r2SCAN+U gives CoF3 [P4/mbm] a volume of 14 Å³/atom. Measurements on CoF3 (R-3c) find a volume of 12.09 Å³/atom (diffraction).